Simulation summary

| compound | space group | theory | remark | result | measured |
|---|---|---|---|---|---|
| RbCuSb2Te4 | P2/m | r²SCAN+rVV10 | - | calculated minimum vertical gap between the valence and conduction bands 0.75 eV | - |
| rhombohedral LaSeI | R3̄m | the Bethe-Salpeter equation (on r²SCAN's bands) | - | BSE binding energy of the lowest singlet exciton 0.582 eV; energy offset ΔE of the lowest optically bright exciton from the lowest singlet state 94 meV; E(first non-dark singlet) − E(S1) 62 meV; total oscillator strength per unit volume of the lowest-energy bright exciton 1.74 per nm³; polarization-maximized oscillator strength of the lowest bright excitonic transition 2.6 per nm³; exciton singlet–triplet splitting 54.0 meV | - |
| Li2SiTeO6 | P-31c | r²SCAN+rVV10 | - | mass density 4.38 g/cm³; formation energy ΔEcp relative to the most competing phases 60 meV atom⁻¹; energy of cohesion 4.83 eV/atom | - |
| rhombohedral Y₂FeCo₃ | R3̄m | DFT-r2SCAN | - | magnetic moment 0.8 μB/atom | - |
| AgCl | P3m1 | DFT-r2SCAN | - | magnetic moment 0.0 μB/atom | - |
| xenotime-type EuAsO₄ | - | DFT-r2SCAN | the magnetic order is undecided | maximum on-site magnetic moment 5.93 μB; magnetization 0.85 T; energy of the lowest non-ferromagnetic order relative to the ferromagnetic state 1 meV per magnetic atom | - |
| valentinite (Sb₂O₃) | - | r²SCAN+rVV10 | - | volume per atom 16 Å³ per atom | volume 16.56 Å³/atom (diffraction) |
| tetragonal ThZrI₈ | I4̄ | r²SCAN+rVV10 | - | volume per atom 37 Å³ per atom | - |
| orthorhombic GaGe₂Sb | Pmn2₁ | DFT-HSE06 | - | calculated energy gap 0.4 eV | - |
| tetragonal Rb₃SrCo₄O₈ | P4̄ | r²SCAN+U | - | maximum on-site magnetic moment 2.73 μB; magnetization 0.05 T; energy of the lowest non-ferromagnetic order relative to the ferromagnetic state -184.5 meV per magnetic atom | - |
| trigonal SiN | P3̄m1 | DFT-r2SCAN | - | E_form -0.8 eV/atom | - |
| KHf2Te6 | Amm2 | r²SCAN+rVV10 | - | calculated energy gap 0.0 eV | - |
| orthorhombic LiVO₂(SO₄) | Pna2₁ | r²SCAN+U | the crystal is unstable | oxidation potential vs. Li metal 4.09 V; cathodic limit vs. Li 5.77 V | - |
| VCo3B2 | P6/mmm | DFT-PBE | - | mass density 7.23 g/cm³; formation energy ΔEcp relative to the most competing phases 190 meV atom⁻¹; energy of cohesion 5.73 eV/atom; DOS at the Fermi level 0.80 per eV per atom | - |
| orthorhombic CaPtSn | Pnma | DFT-r2SCAN | - | magnetic moment 0.0 μB/atom | - |
| rhombohedral Sm₄Fe₃GeO₁₂ | R3̄ | DFT-HSE06 | - | E_form -2.6 eV/atom | - |